| Crystal | Space group | Case | observed | Functional | Remark | Volume [Å³/atom] |
|---|---|---|---|---|---|---|
| Sc4Ta4Sn3Ge | #107 | - | - | r2SCAN+SOC | - | 21 |
| ZnSn2 | Fm-3m | - | - | PET-OMat-S (machine-learned potential) | - | 26 |
| coloradoite (mercuric telluride) | - | biaxially strained by +0.5% in the (110) plane | unstrained HgTe (F-43m): volume 33.85 Å³/atom (diffraction) | DFT (PBEsol) | - | 35 |
| HfNbVN3 | P312 | - | - | PET-OMat-S (machine-learned potential) | - | 11 |
| Ni3CuPt2 | #12 | - | - | DFT (PBEsol) | - | 12 |
| V6Mo3W | #38 | - | - | DFT (PBEsol) | - | 14 |
| Ba2LaNbO6 | I4/m | +1.6% uniaxial strain along [100] | unstrained Ba2LaNbO6 (C2/m): volume 15.61 Å³/atom (300 K, diffraction) | HSE06 hybrid DFT | - | 16 |
| Ba2PbSrO4 | Cmmm | - | - | MACE-MPA-0 (machine-learned potential) | - | 20 |
| La2PtAl3 | R-3m | - | - | DFT (PBEsol) | - | 21 |
| MoSi2 | P4/mmm | - | MoSi2 (I4/mmm): volume 13.42 Å³/atom (diffraction) | r2SCAN meta-GGA | - | 16 |
| Hg2ZnSe3 | #156 | at 8 gigapascals | - | HSEsol | - | 24 |
| Ga3AlBP5 | #44 | - | - | DFT (PBEsol) | - | 18 |
| barium zinc oxide | #63 | - | BaZnO2 (P3121): volume 16.84 Å³/atom (diffraction) | rigid-ion Morse (force field) | - | 15 |
| MgCdHg2Te4 | #111 | - | - | HISS | - | 34 |
| La4Pd2Zn2BC | #139 | +1.2% uniaxial strain parallel to [100] | - | DFT (PBEsol) | - | 22 |
| ZrTa2Mo | #123 | - | - | DFT (PBEsol) | - | 18 |
| Ge2CdS2Te | P3m1 | - | - | HSEsol+SOC | - | 22 |
| BaO2 | Cmcm | - | BaO2 (I4/mmm): volume 16.33 Å³/atom (diffraction) | GAM | doubtful: it relaxed to a cell whose proportions differ from the given one's by over 8% | 22 |
| TaNbRu4Ir2 | #139 | - | - | SevenNet-0 (machine-learned potential) | - | 15 |
| HfZr3F8 | #160 | - | - | SevenNet-0+D3(BJ) (machine-learned potential) | - | 14 |
| Sr4CoCuAg2N2 | #139 | - | - | r2SCAN meta-GGA | - | 22 |
| Mg3La2 | #12 | - | - | r2SCAN meta-GGA | doubtful: the cells may differ in a second way, such as a distortion that only some of them made, so their differences needn't come from the stated change | 29 |
| Li2AlIrO4 | #10 | - | - | HSE06 hybrid DFT | - | 9 |
| Pt2Mo-type MoNi2 | #71 | - | - | r2SCAN meta-GGA | - | 12 |